Calculated properties

HfPd6Cu (P4/mmm) by DFT-r2SCAN (remark: metallic, and in good metals electrons carry most of the heat) -> bulk/shear modulus ratio 3.26, speed of longitudinal sound waves 4.60 km s⁻¹, shear wave velocity 2.15 km s⁻¹, mean acoustic wave velocity 2.42 km s⁻¹, T_D 292 K, κ_min 0.81 W/(m·K)
MoNi2 (Cmcm) by DFT-r2SCAN -> compression modulus 258 GPa
Cu2GaAl2 (Pmmn) by DFT-r2SCAN -> calculated band gap E_g 0.00 eV
Li3NpO4 (I4/mmm) by r2SCAN+U -> magnitude of m_s(Np) with SOC 1.61 μB
AgAu5Sb (P4/mmm) by DFT-r2SCAN -> calculated band gap E_g 0.00 eV
Y2Cu2O2SeS (P4mm) by DFT-HSE06 -> calculated minimum direct band gap 2.55 eV, calculated band gap with SOC 2.52 eV
CePd2Al8 (C2/m) by DFT-r2SCAN -> density of states at the Fermi level 0.21 per eV per atom
Eu2TiSbO7 (Ima2) by DFT-HSE06 -> calculated band gap E_g 0.00 eV
Rh3IrPt12 (P4/mmm) by DFT-r2SCAN -> compression modulus 258 GPa
Cs2BO2(OH) (Pnma) by DFT-r2SCAN -> hole effective mass along the a axis 2.1 mₑ, m*_h,∥c 9.1 mₑ, m_h* (∥ b) 18 mₑ
Ni4Zn (R-3m) by DFT-r2SCAN -> principal EFG component V_zz at the Zn site -3.71 ×10²¹ V/m², quadrupole asymmetry parameter for zinc 0.00, absolute value of the nuclear quadrupole coupling constant of zinc 11.0 MHz, Zn NQR frequency ν_NQR (highest line) 3.29 MHz
SrLa3Ni8 (R3m) by DFT-r2SCAN -> C11 141 GPa, C12 85.1 GPa, C13 82.6 GPa, C33 146 GPa, C44 25.7 GPa, C14 -2.7 GPa
Ag3TeS3I (R3m) by r2SCAN+rVV10 -> electron effective mass in the ab plane 0.25 mₑ, c-axis electron effective mass 0.41 mₑ
Rb2PmSmTe4 (P2/m) by r2SCAN+rVV10 -> E_form -1.67 eV atom⁻¹
Rb2PoI6 (I4/m) by r2SCAN with spin–orbit coupling -> r²SCAN energy gap with spin-orbit interaction 1.24 eV
Li2PdO3 (C2/m) by DFT-HSE06 -> calculated minimum direct band gap 3.39 eV, calculated band gap with SOC 3.20 eV; vs experimental value: band gap = 2.29 eV (UV-vis diffuse reflectance)
Ag2CuRhF6 (P2_1/c) by DFT-r2SCAN -> cell volume per atom 12.8 Å^3/atom
CdCl2·H2O (Cmcm) by r2SCAN+rVV10 -> 4d-projected electron count per Cd site in the occupied bands 10, cadmium 4d band centre (filled states only, valence band top at zero) -6.77 eV, 2p-projected electron count per O site in the occupied bands 5.1, oxygen 2p band centre (filled states only, valence band top at zero) -5.09 eV, 1s-projected electron count per H site in the occupied bands 0.3, hydrogen 1s band centre (filled states only, valence band top at zero) -7.54 eV
CsMo3Te3 (P63/m) by r2SCAN+rVV10 -> C11 37.1 GPa, C12 17.0 GPa, C13 13.7 GPa, C33 171 GPa, C44 16.8 GPa
Tl6At5Br (C2/m) by r2SCAN+rVV10 -> principal EFG component V_zz at the Br site -0.70 ×10²¹ V/m², quadrupole asymmetry parameter for bromine 0.60, absolute value of the nuclear quadrupole coupling constant of bromine 5.23 MHz, Br NQR frequency ν_NQR (highest line) 2.77 MHz
Cu3WO6 (Pa-3) by DFT-r2SCAN -> compression modulus 131 GPa
La4Bi3Se (P2/c) by r2SCAN+rVV10 (remark: metallic, and in good metals electrons carry most of the heat) -> bulk/shear modulus ratio 1.77, speed of longitudinal sound waves 3.63 km s⁻¹, shear wave velocity 2.06 km s⁻¹, mean acoustic wave velocity 2.29 km s⁻¹, T_D 210 K, κ_min 0.41 W/(m·K)
La2Pt6Ge (C2/m) by DFT-r2SCAN -> unscreened Drude ħω_p 3.44 eV, smallest principal Drude plasma energy ħω_p 3.12 eV, energy of the lowest plasmon mode 12.52 eV, plasmonic figure of merit −ε′/ε″ at 633 nm 0.07, solar absorptance of an opaque sample 44 %, visible transmittance T_vis at a film thickness of 10 nm 23 %
dittmarite-type KNiPO4·H2O by r2SCAN+U -> c-axis electron effective mass 23 mₑ
Au4GeP10 (R3m) by DFT-r2SCAN -> 3p-projected electron count per P site in the occupied bands 3.5, occupied P 3p band center relative to the Fermi level -5.08 eV
Sr6GaN5 (P63/mcm) by r2SCAN shifted to the HSE06 gap -> refractive index at 589 nm (E ⊥ c) 2.61, refractive index for 589 nm light polarised parallel to the c-axis 2.47
TlInICl (R3m) by r2SCAN+rVV10 -> E_form -0.79 eV atom⁻¹
Ba2UN3 (Cmme) by DFT-r2SCAN -> principal EFG component V_zz at the Ba site -12.4 ×10²¹ V/m², quadrupole asymmetry parameter for barium 0.91, absolute value of the nuclear quadrupole coupling constant of barium 70.7 MHz, Ba NQR frequency ν_NQR (highest line) 39.9 MHz
Li4SrIn8 (I4/mmm) by DFT-r2SCAN -> strontium 4d density of states at the Fermi energy per eV per strontium atom 0.43, indium 5s density of states at the Fermi energy per eV per indium atom 0.088, indium 5p density of states at the Fermi energy per eV per indium atom 0.33
ZrCuAl2 (R-3m) by DFT-r2SCAN -> cell volume per atom 16.0 Å^3/atom
V2P3O10 (P2_1/m) by r2SCAN+U -> compression modulus 123 GPa
La3Au2O (C2/c) by DFT-r2SCAN -> principal EFG component V_zz at the O site 3.58 ×10²¹ V/m², quadrupole asymmetry parameter for oxygen 0.02, absolute value of the nuclear quadrupole coupling constant of oxygen 2.21 MHz, O NQR frequency ν_NQR (highest line) 0.664 MHz